LDA gives ordered Zr0.5Ti4.5Ge3 (Amm2, orthorhombic) a density of states within about 0.4 eV of the Fermi level of 0.757 states/eV per atom.
optB88-vdW gives ordered Cd0.5Hg0.5BeSe2 (P3m1, trigonal) a computed band gap of 0.5 eV.
PBE predicts that ScGaO3 (Cm) (-1.6% biaxial strain in the (010) plane) has a mean electron mass of 0.40 electron masses.
PBE predicts that Zr2TiN3 (P21/m, monoclinic) has a density of states within about 0.4 eV of the Fermi level of 0.363 states/eV per atom.
PET-MAD-S 1.6 (machine-learned potential) predicts that delta-WN (P-6m2) (+2% biaxial strain in the (0001) plane) has an energy relative to the unstrained cell of 12.48 meV/atom and a mean in-plane stress, positive in tension of 9.481 GPa.
PBEsol+D3(BJ) gives argutite (GeO2) (remark: without LO-TO splitting) a top optical phonon of 850 cm⁻¹. Experimentally, it has a highest zone-centre phonon of 873 cm⁻¹ (rutile-type, 300 K, micro-Raman spectroscopy).
MACE-MPA-0 (machine-learned potential) gives Ti2Hf3Nb2C7 (Imm2, orthorhombic) a bulk modulus of 273 GPa.
GFN1-xTB (tight binding) gives Bi6Te5Se (P3m1) (-1% biaxial strain in the (0001) plane) a volume of 30 Å³ per atom.
r2SCAN gives wurtzite CdS a volume of 25 Å³ per atom. In experiments on CdS (P63mc), the volume is 25.12 Å³/atom (diffraction).
PET-MAD-S 1.6 (machine-learned potential) gives BaCdF4 (R-3m, rhombohedral) a shear modulus (Hill average) of 12.69 GPa, a Young's modulus (Hill average) of 36.09 GPa, an elastic constant C11 of 84.62 GPa, an elastic constant C12 of 76.49 GPa, an elastic constant C13 of 61.09 GPa and an elastic constant C33 of 125.0 GPa.
PBE gives CdMg4S4Te (R3m) a computed band gap of 0.9 eV.
revPBE predicts that PbSrTi2O6 (P4mm, tetragonal) (on the lattice of BaSrTi2O6) (remark: doubtful) has a hole mass (harmonic mean over directions) of 1.558 m_e.
LDA predicts that K2Ca2AsSb (P4mm) has a shear modulus (Hill average) of 10.89 GPa, a Young's modulus (Hill average) of 28.20 GPa, an elastic constant C11 of 45.91 GPa, an elastic constant C12 of 3.93 GPa and an elastic constant C13 of 17.03 GPa.
MACE-MPA-0 (machine-learned potential) predicts that Mg2HgS2Se (Cm, monoclinic) has an energy of formation of -1.0 eV per atom.
PBE predicts that an atomically thin sheet of MgSnBr6 has a mean electron mass of 1.10 electron masses.
SevenNet-l3i5 (machine-learned potential) gives Zn3PAs (P-6m2, hexagonal) an elastic constant C44 of 12.99 GPa.